Computed values

## rhombohedral AgBiS2 (R-3m), initialized in the R-3m phase
PET-OMat-S (machine-learned potential) results
volume: 23 Å³/atom
measured: AgBiS2 (P-3m1): volume 22.79 Å³/atom (diffraction)

## trigonal GeSi3C3Sn (P3m1), +1.2% biaxial strain parallel to (11-20)
PBE results
volume: 15 Å³/atom

## orthorhombic TiSi2O6 (C222), +2% biaxial strain parallel to (001)
PBE results
volume: 16 Å³/atom

## monoclinic FeCo2NiB4 (Pm), 4 GPa
PBE results
volume: 8 Å³/atom